First-principles data

crystal & space group & system & theory & remark & result & lab value \\
\hline
SnGe2C & R3m & - & LAK & - & N(E) within ~0.4 eV of E$_F$ 0.036 states/eV per atom & - \\
Zr$_2$ZnN & #166 & - & MS-PBEl & doubtful: it includes the strain energy of another functional's geometry & enthalpy of formation -1.0 eV per atom & - \\
Cu2AlBSe4 & I-4 & - & r²SCAN & - & theoretical VBM–CBM gap 1.8 eV & - \\
In$_3$N$_2$ & #12 & - & LDA & - & N(E) within ~0.4 eV of E$_F$ 0.134 states/eV per atom & - \\
H$_4$NF-I & - & at 6 GPa & MS1 & - & volume per atom 8 Å^3/atom & H4NF (P63mc) at ambient pressure: volume = 10.17 Å³/atom (diffraction) \\
Ca$_2$AsPS$_6$ & #146 & +0.5% biaxial strain in the (0001) plane & rVV10 & without LO-TO splitting & highest phonon wavenumber at q = 0 (without LO–TO splitting) 529 cm^-1 & - \\
CuIn$_2$Pt$_3$ & #164 & - & HSE06 & - & N(E) within ~0.2 eV of E$_F$ 0.284 states/eV per atom & - \\
Al$_3$N$_2$P & #156 & +3% shear strain between [0001] and [11-20] & PBEsol & without LO-TO splitting & highest phonon wavenumber at q = 0 (without LO–TO splitting) 745 cm^-1 & - \\